- ordered GeS$_{0.5}$Se$_{1.5}$ [No. 5], P at the Se position (P$_{Se}$) (site 1 of 2), biaxial ε$_{∥}$ = +2% on (100) ≡ {001}_tet, doping level 1/18: DFT-PBE energy of substitution 1.5 eV
- PdHfSi [No. 62], Sn at the Si position (Sn$_{Si}$), 1 of 8 replaced: rev-vdW-DF2 computed E$_{LUMO}$ − E$_{HOMO}$ 0.000 eV
- Ti$_{2}$CaSrO$_{6}$ [No. 63], Fe at the Ti position (Fe$_{Ti}$), 12.5% Fe-doped: PBE+U total spin magnetic moment of the cell 4 μ_B, highest spin moment of any atom 3.522 μ_B
- AlCuSiSe$_{4}$ [No. 82], neutral Se antisite on the Si site (Se$_{Si}$), 35-atom cell, chemical potentials of the pure elements: rev-vdW-DF2 (remark: doubtful: it includes the strain energy of another functional's geometry) defect formation energy 2.3 eV
- Ga$_{3}$Pt$_{2}$, (0001)-oriented film, ca. 10 Å thick, outermost gallium exchanged for aluminum: RPBE mean density of states in a window of roughly ±0.2 eV centred on E$_{F}$ 0.191 states/eV per atom
- NaCl-type SrSe: MACE-MPA-0+D3(BJ) (machine-learned potential) cell volume per atom 30 A^3/atom [observed: volume 30.23 Å³/atom (diffraction)]
- Cd2TeSe [P-4m2]: MACE-MPA-0 (machine-learned potential) cell volume per atom 33 A^3/atom
- In$_{2}$CuPS$_{2}$ [No. 119], (100) facet, 8.0 Å thick: hybrid DFT (HSE06) computed band-gap energy 0.8 eV
- 2H-CdI$_{2}$, two-dimensional (2D) nanosheet, 4 layers thick: DFT (LDA) computed band-gap energy 2.1 eV [observed: CdI2 (P-3m1): band gap 3.48 eV (an indirect gap, at 77 K, by optical absorption, on a single crystal)]
- B2 AuMg [No. 221], Pd at the Au position (Pd$_{Au}$), 1 of 16 replaced: DFT-PBE (remark: doubtful) energy of substitution -0.3 eV
- TiMoN2 [P-3m1], (10-10) surface, 12.2 Å film: rVV10 (remark: doubtful: it includes the strain energy of another functional's geometry) surface formation energy 2.3 J m-2
- löllingite (FeAs$_{2}$), (010) facet, 14.7 Å thick: DFT (LDA) (remark: doubtful) surface formation energy 1.8 J m-2
- Ge$_{5}$SiP$_{6}$, two-dimensional (2D) nanosheet: HSE03 computed band-gap energy 2.3 eV
- GeSb$_{2}$Te$_{4}$ [No. 160], two-dimensional (2D) nanosheet, 1 layer thick: rev-vdW-DF2 (remark: doubtful) ionisation energy 5.3 eV
- ordered Sn$_{0.5}$Ge$_{0.5}$O$_{2}$ [No. 65], (100) facet, 16.3 Å thick: MACE-MPA-0 (machine-learned potential) surface formation energy 1.0 J m-2
- LaTiSi2 [Pmn21]: DFT-PBE computed band-gap energy 0.0 eV
- In$_{4}$TeSe$_{2}$S [No. 156], P at the S position (P$_{S}$), 1 of 4 replaced: DFT (LDA) (remark: doubtful: it includes the strain energy of another functional's geometry) energy of substitution 1.6 eV
- TiSiN$_{2}$O [No. 9], (010) facet, 11.6 Å thick: TPSS (remark: doubtful: it includes the strain energy of another functional's geometry) surface formation energy 1.5 J m-2
- MnSe$_{2}$ [No. 205], (001) facet, 11.6 Å thick: DFT (r2SCAN) (remark: not the ground state; doubtful: it includes the strain energy of another functional's geometry) surface formation energy -0.1 J m-2
- ordered InP$_{0.5}$As$_{0.5}$ [No. 122], neutral In antisite on the As site (In$_{As}$), 32-atom cell, chemical potentials of the pure elements: PET-MAD-S 1.6 (machine-learned potential) defect formation energy 2.5 eV
- ZrTi2 [P-6m2]: DFT (r2SCAN) cell length a 4.738 angstrom, unit-cell edge length c 2.925 angstrom
- BiAsFeAlO$_{6}$ [No. 146]: PBEsol0 (remark: doubtful: it includes the strain energy of another functional's geometry) ΔH$_{mix}$ relative to Bi$_{2}$FeAlO$_{6}$ (R3) and As$_{2}$FeAlO$_{6}$ (R3) 31.62 meV atom⁻¹
- SnHf$_{2}$SiO$_{8}$ [No. 119], B at the Si position (B$_{Si}$), 1 of 4 replaced: DFT-PBE cell length a 6.741 angstrom, unit-cell edge length c 6.431 angstrom, ⟨d$_{NN}$⟩ (dopant site, 4-fold coordination) 1.497 angstrom, relative change in mean atomic volume -0.737 %
- Al$_{2}$NP [No. 166], S at the P position (S$_{P}$), 1 of 7 replaced: optB88-vdW mean density of states in a window of roughly ±0.4 eV centred on E$_{F}$ 0.182 states/eV per atom
- NbVN2 [P3m1]: DFT-PBEsol mean density of states in a window of roughly ±0.2 eV centred on E$_{F}$ 0.524 states/eV per atom, average band velocity magnitude at E$_{F}$ 2.739 10⁵ m/s, shear modulus (VRH average) 40.70 GPa, Young's modulus (Voigt–Reuss–Hill average) 115.7 GPa, C11 269.8 GPa, C12 207.2 GPa
- ordered Hf$_{0.75}$Zr$_{0.25}$N [No. 221]: DFT-PBEsol mean density of states in a window of roughly ±0.4 eV centred on E$_{F}$ 0.305 states/eV per atom, max. Γ phonon freq. (computed cell) 528.2 cm⁻¹, ΔH$_{mix}$ relative to HfN (Fm-3m) and ZrN (Fm-3m) 0.359 meV atom⁻¹
- ordered Sr$_{0.2}$Ca$_{0.8}$S [No. 166], (11-20) facet, 8.1 Å thick: DFT (r2SCAN) ionisation energy 4.6 eV
- HfSe$_{2}$ [No. 194], two-dimensional (2D) nanosheet, 2 layers thick: PBE+D3(BJ) mean nearest-neighbour distance 2.691 angstrom, z$_{max}$ − z$_{min}$ of the atomic positions 9.801 angstrom, mean interlayer d-spacing 6.433 angstrom
- Sn$_{2}$Si$_{5}$Ge$_{7}$ [No. 44], neutral Ge vacancy (V$_{Ge}$) (site 2 of 4), 28-atom simulation cell: DFT (r2SCAN) mean outward relaxation of the nearest neighbours around the defect -0.456 angstrom, max. displacement of host atoms 1.825 angstrom
- SnSeTe [No. 156], two-dimensional (2D) nanosheet, 4 layers thick: DFT (LDA) mean density of states in a window of roughly ±0.2 eV centred on E$_{F}$ 0.442 states/eV per atom
- Sn$_{2}$Zn$_{2}$Ba, (100)-oriented film, ca. 7 Å thick, outermost barium exchanged for sodium: DFT-PBEsol computed band-gap energy 0.0 eV
- B$_{4}$P$_{3}$N [No. 215]: DFT-PBEsol orientationally averaged effective hole mass (harmonic average) 0.266 m_0, shear modulus (VRH average) 184.8 GPa, Young's modulus (Voigt–Reuss–Hill average) 421.7 GPa, max. Γ phonon freq. (computed cell) 868.3 cm⁻¹, ΔH$_{mix}$ relative to BN (F-43m) and BP (F-43m) 342.1 meV atom⁻¹